Computed values

With DFT-LDA, we obtain for the (100) face of CrNbO4 (space group I-4m2) (7.7 Å film) a highest spin moment of any atom of 2.253 μB.
With r2SCAN meta-GGA, we obtain for perovskite RbMnF3 (space group Pm-3m) (remark: not the ground state) a highest spin moment of any atom of 4.633 μB.
With DFT (PBEsol), we obtain for Ba2LaRuO6 (space group R-3) a highest spin moment of any atom of 1.952 μB. In experiments on Ba2LaRuO6 (P-1), the ordered moment is 1.96 μB (powder, for Ru, neutron diffraction).
Calculations on the neutral point defect V_As in a sheet of BAs (32-atom cell) with r2SCAN meta-GGA (remark: doubtful) yield a highest spin moment of any atom of 0.420 μB.